## InTe (C2/m)
PBE+D3(BJ) results
bulk modulus B_0: 31 GPa
measured: InTe (I4/mcm): bulk modulus 28.7 GPa (high-pressure diffraction)

## KCl
B3PW91 results
calculated band gap: 7.04 eV
measured: band gap 8.7 eV

## Ge3S2Se (P-3m1)
MACE-MPA-0 (machine-learned potential) results
bulk modulus B_0: 67 GPa

## Ga2CO (P3m1), -1.5% uniaxial strain parallel to [11-20]
DFT (PBEsol) results
atomic volume: 12.3 Å³ per atom

## SnMoS4 (P-6m2)
r2SCAN+rVV10 results
remark: without LO-TO splitting
ω_max(Γ): 433 1/cm

## ordered Sc0.75In0.25N (C2/m)
DFT (PBEsol) results
calculated direct band gap: 0.655 eV

## HfZrNb2Se8, atomically thin sheet, keeping the HfZrTi2Se8 lattice
DFT (LDA) results
density of states within about 0.2 eV of the Fermi energy: 0.445 states/eV per atom

## GaAl2PAs2 (P3m1)
DFT (r2SCAN) results
atomic volume: 22.0 Å³ per atom

## ordered Ga0.5Al0.5N (P3m1), -3% (0001) biaxial strain
PBE+D3(BJ) results
calculated band gap: 3.00 eV

## TaWMo2 (P2/m)
DFT (PBE) results
lowest optical phonon frequency at Γ (imaginary shown as negative): 141.9 1/cm

## LiSbTe2 (R-3m)
DFT (PBE) results
direction-averaged hole mass m_h (harmonic mean): 0.632 mₑ

## RbCuCoF5 (Imma)
PBE+U results
atomic volume: 15.6 Å³ per atom